Task: estimate the MS2 result for a substitutional nitrogen impurity at the oxygen site (NO) (next to 2 Si) in ordered Ge0.25Si0.75O2 (P-4) (site fraction 1/16).
Answer: net spin moment of the cell 1 μB and largest spin moment on one atom 0.294 μB

Q: What does PET-MAD-S 1.6 (machine-learned potential) give for GaAl5P5As (Cm)?
A: The formation energy is -0.7 eV/atom.

Q: What does PBE give for Al6Co (C2/m)?
A: The volume is 15 Å³/atom.

Task: estimate the PBEsol result for the (10-10) face of Ni3Mo2P (P63/mmc) (12.2 Å thick film).
Answer: surface energy 2.9 J/m2

Q: What does MACE-MPA-0 (machine-learned potential) give for the (11-20) face of Al2InP2As (P3m1) (10.0 Å thick film)?
A: The surface energy is 0.6 J/m2.

Task: estimate the r2SCAN result for a substitutional nitrogen impurity at the oxygen site (NO) (next to 2 Nb) in K2SbNbO6 (Amm2) (8.33% N doping).
Answer: net spin moment of the cell 1.042 μB and largest spin moment on one atom 0.567 μB

Task: estimate the PW91 result for NbTa2Sr3O9 (P-3m1).
Answer: calculated band gap 0.0 eV

Q: What does LDA give for B6N3AsP2 (P31m)?
A: The formation energy is -0.3 eV/atom.

Q: What does r2SCAN give for the (110) face of GaP (3.8 Å thick film)?
A: The ionization potential is 5.8 eV.
Experimentally, it has an ionisation energy of 6.01 eV ((110) face).

Task: estimate the PBEsol result for YSc3In2N6 (C2/m) (remark: without LO-TO splitting).
Answer: highest zone-center phonon 602 cm-1

Task: estimate the PBE result for a neutral N interstitial in WC-type NbN (P-6m2) (54-atom cell).
Answer: density of states within about 0.4 eV of the Fermi level 0.154 states/eV per atom

Q: What does PBEsol give for Zn2SrSb2 (P-3m1) (remark: doubtful)?
A: The density of states within about 0.2 eV of the Fermi level is 0.043 states/eV per atom.

Task: estimate the RPBE+D3 result for a neutral tellurium monovacancy (VTe) (site 4 of 4) in a sheet of ordered BiSbSe0.5S0.5Te2 (20-atom cell, μi = μi(pure element)) (remark: doubtful: it includes the strain energy of another functional's geometry).
Answer: formation energy 1.4 eV

Task: estimate the MACE-MPA-0 (machine-learned potential) result for VTl3S4 (I-43m).
Answer: volume 27 Å³/atom
In experiments on it, the volume is 26.41 Å³/atom (diffraction).

Q: What does r2SCAN give for α-PbO2-type SiO2?
A: The volume is 8 Å³/atom.
Measurements on SiO2 (P3221) find a volume of 12.55 Å³/atom (diffraction).

Task: estimate the PBEsol result for Hf substituting for Mo in TaWMo2 (Fm-3m) (1 in 16).
Answer: lattice constant a 6.353 Å, mean distance from the doped site to its 8 nearest neighbours 2.799 Å and change in volume per atom 0.785 %

Task: estimate the r2SCAN result for the (001) face of B1 PbSe (6.2 Å thick film).
Answer: mean distance to the nearest neighbour 2.789 Å, distance between the film's outermost nuclei 2.833 Å and shortest distance between two atoms 2.789 Å

Task: estimate the PET-OMAD-S (machine-learned potential) result for Sn2GeSeTe2 (P3m1).
Answer: elastic constant C44 30.15 GPa and Poisson's ratio (Hill average) 0.271

Q: What does PBE give for natisite-type TiLi2SiO5?
A: The calculated band gap is 3.4 eV.

Task: estimate the PBEsol result for the (010) face of BiSn3Ni3 (Cm) (8.2 Å thick film).
Answer: surface energy 1.1 J/m2

Task: estimate the PBE+rVV10L result for a 2D sheet of GaIn2Te4 (P3m1) (2 layers thick).
Answer: density of states within about 0.2 eV of the Fermi level 0.484 states/eV per atom

Q: What does PBE give for a neutral oxygen monovacancy (VO) (site 1 of 5) in tavorite LiHFePO5 (36-atom cell, μi = μi(pure element)) (remark: not the ground state)?
A: The formation energy is 3.9 eV.

Task: estimate the EAM (force field) result for Mo.
Answer: volume 16 Å³/atom
As measured, it has a volume of 15.59 Å³/atom (diffraction).

Task: estimate the HSE06 result for ilmenite-type SnMgO3 (R-3).
Answer: calculated smallest direct gap 4.606 eV